DFT results

tetragonal AgInS2 (+3% shear strain between [100] and [001]) was studied in r2SCAN (remark: without LO-TO splitting), where its highest optical phonon frequency at Γ equals 324 1/cm. ScYAl2N4 (P2/m, No. 10) was studied in PBEsol, where its formation energy per atom equals -1.53 eV per atom. Within HSE06, Rb4AuI3 (Cmmm, No. 65) is found to have a computed VBM–CBM gap of 3.84 eV. Within HSE03, 2H-MoTe2 (at 3 GPa) is found to have a computed E_g (direct) of 1.338 eV. When MoTe2 (P63/mmc) at ambient pressure is measured, the smallest direct gap is 1.06 eV (spectroscopic ellipsometry). Ga4PAsSb2 (P-4m2) was studied in r2SCAN, where its m_h* (harmonic average over directions) equals 0.087 m_0. Within r2SCAN, CoPdB2 (Amm2) is found to have a volumetric mass density of 8.607 g cm⁻³, a mean NN distance of 1.956 Å, a unit-cell parameter a of 3.051 Å, a cell length b of 3.062 Å, a c lattice constant of 7.723 Å and a mean distance d_avg of the 7 nearest atoms from the Pd site of 2.278 Å. WMo3 (P4/nmm) was studied in PET-MAD-S 1.6 (machine-learned potential), where its mean atomic volume equals 15.9 Å³ per atom. AgCu2SbS4 (I-42m) was studied in r2SCAN, where its G_VRH equals 21.79 GPa, its Young's modulus (Voigt–Reuss–Hill average) equals 59.20 GPa, its C11 equals 87.99 GPa, its C12 equals 61.55 GPa, its C13 equals 60.24 GPa and its C33 equals 87.01 GPa. Within PET-OMat-S (machine-learned potential), ZrAlSb2 (Amm2, No. 38) is found to have a G_VRH of 36.66 GPa, a Young's modulus (Voigt–Reuss–Hill average) of 94.73 GPa, a Hill-averaged Poisson ratio of 0.292, a longitudinal sound velocity v_l (polycrystalline) of 4.383 km/s, a polycrystalline shear wave velocity of 2.376 km/s and a Debye temperature from elastic wave velocities of 277.1 K. Within GW (G0W0@HSE06), Sb2SnSe5 (P1) (-2.4% biaxial strain in the (001) plane, other dimensions held) is found to have a computed E_g (direct) of 2.558 eV. VRh2Ni (P4/mmm, No. 123) (on the lattice of TiRh2Ni) was studied in r2SCAN (remark: doubtful; without LO-TO splitting), where its highest optical phonon frequency at Γ equals 229 1/cm. CaV2O5 (Pmmn, No. 59) was studied in B3PW91, where its magnetic moment per atom equals 0.00 μB/atom. NbGe2 (I4/mmm, No. 139) was studied in LDA, where its formation energy per atom equals -0.37 eV per atom. Measurements on NbGe2 (hexagonal, P6222) find a formation enthalpy of -87.1 kJ/mol, or -0.301 eV/atom (298 K, derived from disproportionation temperature and thermodynamic data). Within rev-vdW-DF2, CaZn2WAs4 (I-42m) is found to have a mean atomic volume of 26.0 Å³ per atom. Within PBEsol, K2Ta2SeS3 (P3m1, No. 156) (remark: without LO-TO splitting) is found to have a highest optical phonon frequency at Γ of 384 1/cm. Nb2W5 (R-3m, No. 166) (-0.5% biaxial strain in the (0001) plane) was studied in r2SCAN, where its mean atomic volume equals 16.3 Å³ per atom. Within r2SCAN, MgCd2Zn4O7 (Cm) (-0.5% biaxial strain in the (001) plane) is found to have a strain energy of 0.408 meV per atom and a direction-averaged in-plane stress σ_ip (positive for tension) of -1.240 GPa. Within PET-OMAD-S (machine-learned potential), CsGaS2 (I4/mcm, No. 140) is found to have a formation energy per atom of -1.00 eV per atom. Pt5GaP (P4/mmm, No. 123) (-4.5% uniaxial strain along [110]) was studied in HSEsol, where its DOS near E_F (about ±0.2 eV) equals 0.133 states/eV per atom, its strain energy equals 41.43 meV per atom and its stress along the uniaxial loading direction (positive for tension) equals -21.71 GPa. Within mBEEF, SrZnC2O6 (R-3) is found to have an electron effective mass of 0.95 m_0. Within HSE06, CsNa2I3 (P-3m1, No. 164) is found to have a computed E_g (direct) of 4.449 eV. V2Mn (I4/mmm, No. 139) was studied in r2SCAN (remark: without LO-TO splitting), where its highest optical phonon frequency at Γ equals 371 1/cm. LaBi2O4Br (P4/mmm) (+1.6% uniaxial strain along [100], other dimensions held) was studied in PBEsol, where its strain energy equals 2.215 meV per atom and its stress along the uniaxial loading direction (positive for tension) equals 2.435 GPa. BaTa2O6 (P-31m, No. 162) was studied in LDA, where its mean atomic volume equals 15.0 Å³ per atom. Ta2O5 (Cmmm, No. 65) was studied in HISS, where its mean atomic volume equals 13.6 Å³ per atom. Experiment gives Ta2O5 (Pmmm) a volume of 12.73 Å³/atom (diffraction). Within LDA, BeZn3Te4 (P-4m2, No. 115) (+2.4% biaxial strain in the (100) plane, other dimensions held) is found to have a strain energy of 11.51 meV per atom and a direction-averaged in-plane stress σ_ip (positive for tension) of 2.940 GPa. Within r2SCAN, AgCu3Al4 (Cmmm, No. 65) is found to have a DOS near E_F (about ±0.2 eV) of 0.234 states/eV per atom. KNaTl2I4 (P2/m, No. 10) was studied in PBEsol, where its polycrystalline shear wave velocity equals 1.154 km/s and its Debye temperature from elastic wave velocities equals 112.7 K. Within SCAN, HfHgTe2 (R-3m) is found to have a mean atomic volume of 37.0 Å³ per atom. TlCdRhCl6 (P312, No. 149) (+0.5% biaxial strain in the (10-10) plane) was studied in SCAN+rVV10, where its strain energy equals -0.003 meV per atom and its direction-averaged in-plane stress σ_ip (positive for tension) equals 0.112 GPa. Ta3GeC (Cmcm, No. 63) was studied in r²SCAN+SOC, where its DOS near E_F (about ±0.2 eV) equals 0.380 states/eV per atom. MoS3 (Imma, No. 74) was studied in r2SCAN (remark: without LO-TO splitting), where its highest optical phonon frequency at Γ equals 458 1/cm.